Q: What does HSE06 give for Mg2Ti2Ir2InAl in P-4m2?
A: The unit-cell parameter a is 4.433 Å, the cell length c is 6.358 Å, the ρ is 8.911 g/cc, the avg. NN distance rNN is 2.700 Å, the minimum distance from Ti to its nearest neighbors is 2.671 Å and the distance from titanium to the furthest atom in its first coordination sphere is 3.179 Å.

Q: What does PBEsol give for triclinic CaAg2PbSSe3 in P1 (pressure: 2 GPa)?
A: The unit-cell parameter a is 5.820 Å, the unit-cell parameter b is 6.134 Å, the cell length c is 6.137 Å, the ρ is 6.542 g/cc, the avg. NN distance rNN is 2.567 Å and the minimum distance from Se to its nearest neighbors is 2.528 Å.

Experimentally, C13H6Cl2N3O2 (P21/c) has a = 7.134 Å (single crystal, 293 K, single-crystal X-ray diffraction, on the paper's own axes).
Task: estimate the HSE06+D3 result for monoclinic C13H6Cl2N3O2 in P21/c (biaxial ε∥ = -3%, (001) plane).
Answer: unit-cell parameter a 6.865 Å, unit-cell parameter b 15.36 Å, cell length c 12.67 Å, ρ 1.674 g/cc, avg. NN distance rNN 1.206 Å and minimum distance from N to its nearest neighbors 1.040 Å

Task: estimate the PBEsol result for orthorhombic MnCoPtNi in Pmmm.
Answer: unit-cell parameter a 3.597 Å, unit-cell parameter b 3.615 Å, cell length c 3.667 Å, ρ 12.80 g/cc and avg. NN distance rNN 2.550 Å

In experiments on BaSi2 (P4332), a = 6.715 Å (cubic SrSi2 type, metastable phase). In experiments on BaSi2 (orthorhombic BaSi2 type, Pnma), the density is 3.54 g/cm³.
Task: estimate the r²SCAN result for cubic BaSi2.
Answer: unit-cell parameter a 6.736 Å, ρ 4.205 g/cc, avg. NN distance rNN 2.765 Å, minimum distance from Si to its nearest neighbors 2.450 Å and distance from silicon to the furthest atom in its first coordination sphere 2.450 Å

Task: estimate the r²SCAN result for tetragonal Ta4Ni in I4/m.
Answer: unit-cell parameter a 7.097 Å, cell length c 3.309 Å, ρ 15.59 g/cc and avg. NN distance rNN 2.750 Å

Q: What does r2SCAN+D3(BJ) give for C16H4Cl4N4 in P-1 (+0.5% biaxial strain in the (010) plane)?
A: The unit-cell parameter a is 5.780 Å, the unit-cell parameter b is 6.090 Å, the cell length c is 10.45 Å, the ρ is 1.859 g/cc, the avg. NN distance rNN is 1.318 Å and the minimum distance from H to its nearest neighbors is 1.081 Å.

Q: What does PBEsol give for monoclinic MnFeCo3PtNi2 in P2/m (biaxial ε∥ = +2.4%, (001) plane)?
A: The unit-cell parameter a is 5.186 Å, the unit-cell parameter b is 3.613 Å, the cell length c is 5.011 Å, the ρ is 10.62 g/cc, the avg. NN distance rNN is 2.458 Å and the minimum distance from Fe to its nearest neighbors is 2.505 Å.

Task: estimate the PBEsol result for monoclinic AuAg4CuSn4 in Pm.
Answer: unit-cell parameter a 5.921 Å, unit-cell parameter b 4.622 Å, cell length c 7.598 Å, ρ 9.375 g/cc, avg. NN distance rNN 2.764 Å and conventional-cell β 96.39 °

Task: estimate the r²SCAN result for orthorhombic V2Cu in Fmmm (biaxial ε∥ = +0.8%, (001) plane).
Answer: unit-cell parameter a 3.196 Å, unit-cell parameter b 3.872 Å, cell length c 12.37 Å, ρ 7.177 g/cc, avg. NN distance rNN 2.510 Å and minimum distance from V to its nearest neighbors 2.510 Å

Task: estimate the r²SCAN result for tetragonal Cs2TlScCl6 in P4/mmm.
Answer: unit-cell parameter a 5.506 Å, cell length c 11.10 Å, ρ 3.592 g/cc and avg. NN distance rNN 2.827 Å

Experiment gives Ti3Sn (P63/mmc) a density of 6 g/cm³.
Task: estimate the r²SCAN result for cubic Ti3Sn in Pm-3m.
Answer: unit-cell parameter a 4.157 Å, ρ 6.064 g/cc and avg. NN distance rNN 2.939 Å

Q: What does r²SCAN give for rhombohedral Hf4Co2Cu in R-3m (+2.4% [0001] uniaxial strain)?
A: The unit-cell parameter a is 4.394 Å, the cell length c is 21.80 Å, the ρ is 12.24 g/cc, the avg. NN distance rNN is 2.663 Å, the minimum distance from Co to its nearest neighbors is 2.648 Å and the distance from cobalt to the furthest atom in its first coordination sphere is 3.118 Å.

Task: estimate the r²SCAN result for cubic Co2AgS4 in Fd-3m (pressure: 2.5 GPa).
Answer: unit-cell parameter a 9.631 Å, ρ 5.263 g/cc, avg. NN distance rNN 2.267 Å, minimum distance from S to its nearest neighbors 2.247 Å, distance from sulfur to the furthest atom in its first coordination sphere 2.387 Å and relative volume change -2.089 %

Experimentally, CsUCuSe3 (Cmcm) has a = 4.144 Å (153 K, on the paper's own axes).
Q: What does PBEsol give for orthorhombic CsUCuSe3 in Cmcm (biaxial ε∥ = +1%, (100) plane)?
A: The unit-cell parameter a is 4.024 Å, the unit-cell parameter b is 15.97 Å, the cell length c is 10.60 Å, the ρ is 6.547 g/cc, the avg. NN distance rNN is 2.683 Å and the minimum distance from U to its nearest neighbors is 2.802 Å.

Q: What does HSE06 give for hexagonal BaAl2In2O7 in P63/m (pressure: 4.5 GPa)?
A: The unit-cell parameter a is 5.243 Å, the cell length c is 13.63 Å, the ρ is 5.454 g/cc, the avg. NN distance rNN is 1.899 Å and the mean distance d_avg of the 6 nearest atoms from the In site is 2.155 Å.

Q: What does HSE06 give for orthorhombic MgCdTe2 in Amm2?
A: The unit-cell parameter a is 4.655 Å, the unit-cell parameter b is 9.321 Å, the cell length c is 12.99 Å, the ρ is 4.617 g/cc, the avg. NN distance rNN is 2.814 Å and the minimum distance from Te to its nearest neighbors is 2.800 Å.

Task: estimate the r2SCAN+rVV10 result for ZrPt4S7Se3 in P3m1 (+1.6% biaxial strain in the (0001) plane).
Answer: unit-cell parameter a 3.678 Å, cell length c 25.91 Å, ρ 7.292 g/cc, avg. NN distance rNN 2.468 Å, minimum distance from S to its nearest neighbors 2.417 Å and distance from sulfur to the furthest atom in its first coordination sphere 2.561 Å

Experimentally, Ba2Bi2O5 (P21/c) has a = 7.341, b = 7.579, c = 6.072 Å (synchrotron X-ray and neutron powder diffraction, on the paper's own axes).
Task: estimate the r²SCAN result for monoclinic Ba2Bi2O5 in P21/c (pressure: 4.5 GPa).
Answer: unit-cell parameter a 7.185 Å, unit-cell parameter b 7.503 Å, cell length c 5.918 Å, ρ 8.173 g/cc, avg. NN distance rNN 2.195 Å and minimum distance from O to its nearest neighbors 2.064 Å

As measured, InTe (I4/mcm) has a = 8.44, c = 7.2 Å (tetragonal) and a density of 6.29 g/cm³ (tetragonal).
Q: What does r²SCAN give for InTe-I?
A: The unit-cell parameter a is 8.601 Å, the cell length c is 7.211 Å, the ρ is 6.037 g/cc, the avg. NN distance rNN is 3.025 Å, the minimum distance from Te to its nearest neighbors is 2.832 Å and the distance from tellurium to the furthest atom in its first coordination sphere is 2.832 Å.

Task: estimate the r²SCAN result for orthorhombic Y4GeBiSe2 in Imma.
Answer: unit-cell parameter a 8.409 Å, unit-cell parameter b 8.442 Å, cell length c 11.92 Å, ρ 6.240 g/cc, avg. NN distance rNN 2.936 Å and minimum distance from Se to its nearest neighbors 2.928 Å

Q: What does r²SCAN give for tetragonal CaRuO4 in I41/amd (biaxial ε∥ = -3%, (001) plane)?
A: The unit-cell parameter a is 7.155 Å, the cell length c is 6.659 Å, the ρ is 3.997 g/cc, the avg. NN distance rNN is 1.852 Å, the minimum distance from Ru to its nearest neighbors is 1.764 Å and the distance from ruthenium to the furthest atom in its first coordination sphere is 1.764 Å.

Task: estimate the r²SCAN result for orthorhombic RePd5 in Cmmm (biaxial ε∥ = +1.2%, (001) plane).
Answer: unit-cell parameter a 3.945 Å, unit-cell parameter b 11.81 Å, cell length c 3.838 Å, ρ 13.35 g/cc, avg. NN distance rNN 2.696 Å and minimum distance from Pd to its nearest neighbors 2.683 Å

Experiment gives unstrained Zn3Sb2 (phase not stated) a density of 6.327 g/cm³.
Task: estimate the r²SCAN result for monoclinic Zn3Sb2 in C2/m (biaxial ε∥ = +2.4%, (010) plane).
Answer: unit-cell parameter a 16.91 Å, unit-cell parameter b 4.390 Å, cell length c 7.806 Å, ρ 5.552 g/cc, avg. NN distance rNN 2.587 Å and minimum distance from Sb to its nearest neighbors 2.589 Å

Experiment gives FeSi (P213) a density of 6.1 g/cm³. Experiment gives FeSi (Pm-3m) a = 2.77 Å (film, X-ray diffraction).
Task: estimate the r²SCAN result for cubic FeSi in Pm-3m.
Answer: unit-cell parameter a 2.726 Å, ρ 6.877 g/cc, avg. NN distance rNN 2.361 Å, minimum distance from Si to its nearest neighbors 2.361 Å and distance from silicon to the furthest atom in its first coordination sphere 2.361 Å

Task: estimate the PBEsol result for PtNi7 in Cmmm (+0.8% biaxial strain in the (001) plane).
Answer: unit-cell parameter a 5.048 Å, unit-cell parameter b 10.08 Å, cell length c 3.493 Å, ρ 11.33 g/cc, avg. NN distance rNN 2.463 Å and minimum distance from Ni to its nearest neighbors 2.446 Å

Q: What does rVV10 give for monoclinic HfZrSe2Te2 in C2/m?
A: The unit-cell parameter a is 14.64 Å, the unit-cell parameter b is 3.902 Å, the cell length c is 6.755 Å, the ρ is 6.497 g/cc, the avg. NN distance rNN is 2.778 Å and the conventional-cell β is 115.2 °.

Q: What does PBEsol give for rhombohedral Fe2Sb3 in R-3c?
A: The unit-cell parameter a is 6.360 Å, the cell length c is 16.04 Å, the ρ is 8.455 g/cc, the avg. NN distance rNN is 2.499 Å, the minimum distance from Fe to its nearest neighbors is 2.499 Å and the distance from iron to the furthest atom in its first coordination sphere is 2.572 Å.

Q: What does r²SCAN give for trigonal Mo2Ru3 in P3m1?
A: The unit-cell parameter a is 2.745 Å, the cell length c is 22.09 Å, the ρ is 11.41 g/cc, the avg. NN distance rNN is 2.682 Å, the minimum distance from Mo to its nearest neighbors is 2.675 Å and the distance from molybdenum to the furthest atom in its first coordination sphere is 2.941 Å.

When K3Bi (Na3As type, P63/mmc) at ambient pressure is measured, a = 6.178 Å (low-temperature phase, below 673 K). When K3Bi (hexagonal, P63/mmc) at ambient pressure is measured, the density is 2.98 g/cm³ (calculated (X-ray) density).
Task: estimate the PBEsol result for hexagonal K3Bi in P63/mmc (at 2 GPa).
Answer: unit-cell parameter a 5.875 Å, cell length c 10.37 Å, ρ 3.497 g/cc, avg. NN distance rNN 3.422 Å, minimum distance from Bi to its nearest neighbors 3.392 Å and distance from bismuth to the furthest atom in its first coordination sphere 3.806 Å

Task: estimate the HSE06+D3 result for C4Cl4S3 in P-1.
Answer: unit-cell parameter a 7.874 Å, unit-cell parameter b 8.061 Å, cell length c 8.760 Å, ρ 1.908 g/cc, avg. NN distance rNN 1.645 Å and minimum distance from Cl to its nearest neighbors 1.682 Å

As measured, CoGe2 (face-centered orthorhombic) has a density of 7.5 g/cm³.
Q: What does PBEsol give for orthorhombic CoGe2 in Cmce?
A: The unit-cell parameter a is 10.75 Å, the unit-cell parameter b is 5.589 Å, the cell length c is 5.594 Å, the ρ is 8.067 g/cc and the avg. NN distance rNN is 2.441 Å.